Calculated properties

Measurements on C4H10NO5Re (Pca21) at ambient pressure find a volume of 9.40 Å³/atom (100 K, diffraction).
Q: What does HSE06+D3 give for C₄H₁₀NO₅Re [Pca2₁] (at 0.5 GPa)?
A: The volume is 9.2 Å³/atom.

Q: What does LDA give for Zr₂VAu [P4/mmm]?
A: The density of states within about 0.2 eV of the Fermi energy is 1.196 states/eV per atom and the Fermi velocity averaged over the Fermi surface is 2.888 10⁵ m/s.

Q: What does PBEsol give for ordered Si₀.₅Ge₀.₅ [P-6m2]?
A: The conduction-band effective mass is 0.31 m₀.

Q: What does r²SCAN+D3(BJ) give for InSeCl (indium selenide chloride) [P3m1]?
A: The calculated VBM–CBM gap is 2.08 eV.

Task: estimate the r²SCAN result for MoW₆ [C2/m] (at 12 GPa).
Answer: density of states within about 0.2 eV of the Fermi energy 0.419 states/eV per atom

Q: What does HSE06 give for Zr₃MnAl₃Si₂ [P-62m]?
A: The elastic constant C33 is 259.0 GPa, the elastic constant C44 is 125.7 GPa, the ν (Hill average) is 0.216, the longitudinal wave velocity of the polycrystalline aggregate is 7.144 km/s, the transverse wave speed cT in a polycrystalline solid is 4.297 km/s and the Debye temperature from elastic wave velocities is 555.3 K.

Task: estimate the PBEsol+DMFT result for MgMoN₂ [R-3m].
Answer: largest paramagnetic-state d-shell local moment at long times 0.150 μ_B, max. d-shell μ_inst 1.707 μ_B and quasiparticle mass renormalisation 1.145

Q: What does PBEsol give for Hf₄AlC₃ [P6₃/mmc] ((11-20) biaxial strain, ε∥ = +1%, ε⊥ = 0)?
A: The density of states within about 0.4 eV of the Fermi energy is 0.228 states/eV per atom, the strain energy is 3.404 meV atom⁻¹ and the ⟨σ∥⟩ (tension positive) is 4.182 GPa.

Q: What does PBEsol give for Ba₃Sn₂O₇ [Cmmm] (-2.4% biaxial strain parallel to (100))?
A: The strain energy is 8.610 meV atom⁻¹ and the ⟨σ∥⟩ (tension positive) is -3.704 GPa.

Q: What does r²SCAN give for LaZnSi₂ [P2₁/m] (+0.75% strain applied along the [100] axis)?
A: The volume is 20.1 Å³/atom.

Task: estimate the PET-OMAD-S (machine-learned potential) result for Pd₂InPb₃ [Fmm2].
Answer: volume 22.2 Å³/atom

Q: What does r²SCAN give for Sc₂CuC₂ [C2/m]?
A: The calculated VBM–CBM gap is 0.00 eV.

Q: What does r²SCAN give for Au₇Cu [Cmmm]?
A: The density of states within about 0.2 eV of the Fermi energy is 0.255 states/eV per atom.

Q: What does mTASK give for Ti₃C₂Si [P6₃/mmc] (at 3 GPa)?
A: The density of states within about 0.4 eV of the Fermi energy is 0.274 states/eV per atom.

Experiment gives CaO2 (I4/mmm) a formation enthalpy of -661 kJ/mol, or -2.28 eV/atom (298 K).
Q: What does RPA@r²SCAN give for CaO₂ (calcium peroxide) [C2/c]?
A: The formation energy from the elements is -2.20 eV atom⁻¹.

Q: What does PBEsol give for BaCa2Ag3O6 [C2/m]?
A: The wavenumber of the lowest-lying optical phonon at the Brillouin zone centre (negative if imaginary) is -96.41 cm^-1.

Q: What does G0W0+BSE give for MgZnGa₂Al₂O₈ [Imm2] (-1% biaxial strain parallel to (001))?
A: The R(589 nm) is 9.016 % and the n at 589 nm is 1.858.

Task: estimate the r²SCAN result for Ti7Bi [I4/mmm] (+3% biaxial strain in the (110) plane).
Answer: volume 19.0 Å³/atom

Experiment gives unstrained NbSe2 (P63/mmc) a volume of 21.44 Å³/atom (diffraction).
Q: What does r²SCAN+D3(BJ) give for 2H-niobium diselenide [P6₃/mmc] (+1% strain applied along the [11-20] axis)?
A: The volume is 22.4 Å³/atom.

Task: estimate the r²SCAN result for Li₂CdPbO₄ [P2/m].
Answer: a 5.398 Å, unit-cell parameter b 3.237 Å, lattice constant c 5.713 Å, ρ 7.104 g cm⁻³ and mean nearest-neighbour (NN) spacing 2.205 Å

Q: What does BEEF-vdW give for Rh7Al [Fm-3m]?
A: The formation energy from the elements is -0.27 eV atom⁻¹.

Task: estimate the SevenNet-l3i5 (machine-learned potential) result for La₄PdAg₃ [Pmm2] (+0.75% biaxial strain parallel to (001)).
Answer: volume 28.4 Å³/atom

Q: What does LDA+U give for RbFeF₆ [R-3m] (UUD spin structure)?
A: The maximum site-projected spin moment is 2.496 μ_B and the total energy with respect to the ferromagnetically initialised state is -0.914 meV per Fe atom.

Q: What does LDA give for NiAs-type ScTe [P63/mmc] (-1.5% biaxial strain in the (10-10) plane)?
A: The R(589 nm) is 31.97 %, the n at 589 nm is 2.199, the Im(ñ) at 589 nm is 1.642, the n at 193 nm is 1.717 and the Im(ñ) at 193 nm is 2.378.